According to optB88-vdW, Ag substituting for Pt (next to 8 Co and 4 Cu) in Cu3Pt2Co3 (space group P-4m2) (12.5% Ag doping) has a density of states within about 0.4 eV of the Fermi level of 1.006 states/eV per atom, a spin polarisation near the Fermi level of -63.26 %, a net spin moment of the cell of 22.52 μB and a largest spin moment on one atom of 1.679 μB.
At the DFT (LDA) level, As substituting for Ge (site 4 of 4) in ordered Ge0.8Si0.2 (space group C2/m) (sublattice concentration 1/24) (remark: doubtful) shows a substitution energy of 0.64 eV.
At the vdW-DF level, a neutral missing Al atom in AlN (space group R-3m) (32-atom supercell at +0.8% (111) epitaxial strain) (remark: doubtful: the moment doesn't fit the electron count, so bands are partly filled on this k-mesh) shows a net spin moment of the cell of 0.545 μB and a largest spin moment on one atom of 0.046 μB.
At the HSE06@PBE level, an atomically thin sheet of ordered GaSe0.5S0.5 (space group P63mc) (4 layers thick) (remark: doubtful) shows an ionization energy of 6.31 eV.
At the PET-OMAD-S+D3(BJ) (machine-learned potential) level, a (0001) slab of beta-Si3N4 (space group P63/m) (t_film = 7.3 Å) shows a surface energy of 3.21 J/m2. In the lab, Si3N4 (phase not stated) shows a mean surface energy of 1.8 J/m² (powder, clean, not oxidised).
At the SevenNet-0 (machine-learned potential) level, SiGeO4 (space group C2221) shows a volume of 15.4 Å³/atom.
According to DFT (r2SCAN), Fe substituting for Co in half-Heusler BiCoZr (25% Fe doping) has a net spin moment of the cell of 1 μB and a largest spin moment on one atom of 1.811 μB.
At the DFT (PBE) level, CuNi3Co2 (space group Cm) shows a density of 8.935 g/cm³, a mean distance to the nearest neighbour of 2.455 Å, a lattice constant a of 9.241 Å, a lattice constant b of 2.497 Å, a lattice constant c of 5.970 Å and a β of the conventional cell of 105.3 °.
According to PBE+D3(BJ), zinc-blende GaSb (space group F-43m) has a bulk modulus of 49 GPa. Measurements on it find a bulk modulus of 57 GPa.
According to HSE06@PBE, a (11-20) slab of YLaO3 (space group P3m1) (t_film = 7.6 Å) has a calculated band gap of 4.27 eV.
According to r2SCAN+D3(BJ), a neutral missing N atom (site 8 of 8) in Ge2SiN4 (space group Pm) (supercell size: 28 atoms) has a calculated widest gap near the Fermi level of 0.781 eV and a calculated gap between filled and empty levels of 0.000 eV.
According to DFT (PBEsol), a (11-20) slab of Li2F (space group P-3m1) (t_film = 5.8 Å) has a work function of 1.93 eV.